Calculated properties

Zr3AlN [Cmcm, No. 63], -1.5% uniaxial strain along [001]
functional: HSEsol
theoretical band gap: 0.0 eV

MoWO6 [P4mm]
functional: HSE06 hybrid DFT
theoretical band gap: 1.2 eV

SrMnSeO6 [P312, No. 149], on the lattice of SrMnSO6
functional: r2SCAN meta-GGA
theoretical band gap: 1.8 eV

Fe6B3N2 [R-3m], at 6 GPa
functional: PBEsol+DMFT
theoretical band gap: 0.0 eV

urea (CH4N2O) [P-421m, No. 113], at 3 GPa
functional: HSE06+D3
theoretical band gap: 6.9 eV
experimental value: CH4N2O (P-421m) at ambient pressure: optical gap 6.18 eV (optical data)

Hg2Cu2S3Te [Cm, No. 8]
functional: HSE06 hybrid DFT
theoretical band gap: 0.0 eV

SnGe2SeTe2 [Cm], +0.75% uniaxial strain along [010]
functional: HSE06@PBE
theoretical band gap: 0.6 eV

TiPt2S2Se4 [Cm], +4.5% shear strain between [100] and [010]
functional: HSE06+D3
theoretical band gap: 1.1 eV

AuAg2Sn4 [C2/m, No. 12], +3% biaxial strain in the (001) plane, other dimensions held
functional: vdW-DF2
theoretical band gap: 0.0 eV

Sr3MoO6 [C2/m, No. 12]
functional: evGW@r2SCAN
theoretical band gap: 4.6 eV

TiZnAl [P63/mmc, No. 194], +2% uniaxial strain along [1-100], other dimensions held
functional: BLYP
theoretical band gap: 0.0 eV

TiNbCo4 [P4122, No. 91]
functional: DFT (PBEsol)
theoretical band gap: 0.0 eV

NaAlSiO4 [I-4, No. 82], on the lattice of AgAlSiO4
functional: rMGGAC
theoretical band gap: 6.0 eV

Cs2SiH6 [Fm-3m, No. 225], +1% uniaxial strain along [001]
functional: HSE06 hybrid DFT
theoretical band gap: 3.4 eV

Hf3B2N [P-3m1, No. 164], -2.4% uniaxial strain along [0001]
functional: r2SCAN meta-GGA
theoretical band gap: 0.0 eV

InAl4N2P3 [R3m, No. 160], +2% biaxial strain in the (0001) plane
functional: HSE06 hybrid DFT
theoretical band gap: 0.7 eV

Ta2Nb2VC5 [R3m, No. 160], +1.5% biaxial strain in the (0001) plane, other dimensions held
functional: vdW-DF-C09
theoretical band gap: 0.0 eV

BaSr3O8 [Fmmm, No. 69], -2% uniaxial strain along [001]
functional: evGW0@PBEsol
theoretical band gap: 5.2 eV

A15 Ta3Sn
functional: vdW-DF3-opt1
theoretical band gap: 0.0 eV
experimental value: band gap 0 eV (A15, a metal, no gap)

GaSnBi [I4mm, No. 107], -1% biaxial strain in the (100) plane
functional: DFT (PBEsol)
theoretical band gap: 0.0 eV

CoCu2Ni2 [I4mm, No. 107]
functional: DFT (PBEsol)
theoretical band gap: 0.0 eV

Ti2Co4AlIr [P4/mmm, No. 123]
functional: r2SCAN-L
theoretical band gap: 0.0 eV

MgCd4S4Te [R3m, No. 160], -1.2% uniaxial strain along [0001]
functional: HSE06 hybrid DFT
theoretical band gap: 0.9 eV

LiLuNiPb [F-43m, No. 216], +0.5% biaxial strain in the (001) plane
functional: DFT (PBEsol)
theoretical band gap: 0.3 eV

C8H8Br4 [P21/c, No. 14], at 2 GPa
functional: HSE06+D3(BJ)
theoretical band gap: 4.5 eV

ZrSn2PtS8 [P3m1]
functional: DD-PBE0
theoretical band gap: 1.2 eV

Ga3AlSe2S2 [P3m1, No. 156], +1.2% uniaxial strain along [1-100]
functional: HSE06+D3
theoretical band gap: 2.1 eV

L12 CoPt3, +1% uniaxial strain along [001]
functional: HSE06 hybrid DFT
theoretical band gap: 0.0 eV

ZrTi6Sn4 [R-3m], +1% biaxial strain in the (0001) plane
functional: r2SCAN meta-GGA
theoretical band gap: 0.0 eV

CsCaBi [P4/nmm], at 3 GPa
functional: HSE06 hybrid DFT
theoretical band gap: 2.1 eV

Pd6AuCu [P4/mmm, No. 123], +2.4% uniaxial strain along [001]
functional: MN12-L
theoretical band gap: 0.0 eV

BaGe3O4 [P-62c, No. 190], +0.8% biaxial strain in the (10-10) plane
functional: HSE06 hybrid DFT
theoretical band gap: 3.1 eV